compound; symmetry; system; theory; remark; result; expt.
Hg8Zn3CoTe12; P1, no. 1; -; r²SCAN+rVV10; -; "largest local moment 2.26 Bohr magnetons; saturation magnetisation μ_0M_s 0.00 T; energy by which FM order is favored over the best competing order -18 meV per magnetic atom"; -
TiRh4Be3; P4/mmm, no. 123; (001) slab; DFT (r2SCAN); -; E_surf 2.35 J/m²; -
VO; Pmmn, no. 59; (121) slab; r²SCAN+U+rVV10; -; E_surf 2.27 J/m²; -
Ag16In8Al8TeSe31; P1, no. 1; -; HSEsol; -; enthalpy of formation -0.63 eV/atom; -
CaMg2As2; P-3m1; -; DFT (r2SCAN); -; mean atomic volume 23.2 A^3/atom; volume = 23.26 Å³/atom (diffraction)
Cd15Be8RuO24; P1, no. 1; -; DFT (r2SCAN); -; mean atomic volume 12.0 A^3/atom; -
Bi2O2(SO3); P1, no. 1; -; hybrid DFT (HSE06); -; "theoretical lowest direct bandgap 3.76 eV; bandgap calculated with spin–orbit coupling (SOC) 2.55 eV; ρ 7.41 g cm⁻³; energy above the lowest-energy combination of other phases 100 meV/atom"; -
Ag8Mg16GaAl7Te32; I-42m, no. 121; -; HSEsol; -; "bandgap calculated with spin–orbit coupling (SOC) 2.25 eV; ρ 4.62 g cm⁻³; energy above the lowest-energy combination of other phases 6 meV/atom"; -
Sr2HgSe3; Cc, no. 9; -; r²SCAN+rVV10; -; enthalpy of formation -1.57 eV/atom; -
Ag2HgSiTe4; I-42m; interstitial Co; the study of a defect (r²SCAN, against HSE06's band edges); -; "mid-gap defect formation energy in the most favourable chemical-potential limit 1.79 eV; interstitial formation energy at mid-gap (elemental reference) 1.16 eV"; -
Cs2SnS3; C2/m, no. 12; (11-1) slab; r²SCAN+rVV10; edges about 0.6 eV deeper on a face of like energy; "semi-local DFT electron affinity (EA) 2.01 eV; E_vac − E_VBM (semilocal DFT) 4.85 eV"; -
LaMgAg; P-62m; (11-20) surface; DFT (r2SCAN); -; E_surf 0.90 J/m²; -
Zr6PtSb2; P-62m, no. 189; -; DFT (r2SCAN); -; mean atomic volume 22.0 A^3/atom; -
ZrIn3; I4/mmm, no. 139; -; DFT (r2SCAN); -; mean atomic volume 22.4 A^3/atom; -
ZrNbO4; C2/m, no. 12; -; a search for hops corrected in HSE06 (with a learned potential, which alone relaxed some or all structures); here with no correction for the supercell's size; activation energy for oxygen migration by the vacancy mechanism along the most favourable path, calculated with HSE06 1.35 eV; -
Cs3Ag2F6; I4/mmm; (001) surface; the study of adsorption in HSE06 (starting from r²SCAN+rVV10's structures); -; CO adsorption energy (HSE06) -0.05 eV; -
CuP2; P2_1/c, no. 14; -; hybrid DFT (HSE06); -; theoretical band gap 1.52 eV; band gap = 1.55 eV (optical absorption edge at room temperature)
Sn5Te6; R-3m, no. 166; -; r²SCAN+rVV10; -; bulk modulus K 36 GPa; -
Tb2SiO4Se; Pbcm; -; DFT (r2SCAN); 4f levels left out; theoretical lowest direct bandgap 3.17 eV; -
Sc5Si2Te; I4/mcm; -; r²SCAN+rVV10; -; "Wulff shape elongation 1; degree of flatness of the equilibrium particle shape 1.37; fraction of the Wulff shape covered by the predominant {hkl} family 25 %; Wulff-shape surface energy Σγ_hkl A_hkl/ΣA_hkl 1.28 J/m²; formation energy at a particle size of 5 nm -0.655 eV/atom; Wulff shape sphericity Ψ 0.95"; -
Ga7AlSi8O28; P1; -; DFT (r2SCAN); -; "ρ 4.12 g cm⁻³; energy above the lowest-energy combination of other phases 34 meV/atom; cohesion energy 5.82 eV/atom"; -
rhombohedral Sb2Te3; -; -; r²SCAN+rVV10; -; "shear elastic modulus 20 GPa; Young's modulus 50 GPa"; shear modulus = 18 GPa (polycrystal, 300 K, resonant ultrasound), Young's modulus = 45 GPa (polycrystal, 300 K, resonant ultrasound)
Ag2InTe3; Cc, no. 9; (010) slab; r²SCAN+rVV10; -; E_surf 0.41 J/m²; -
KBaRhH6; F-43m; -; DFT (r2SCAN); -; enthalpy of formation -0.58 eV/atom; -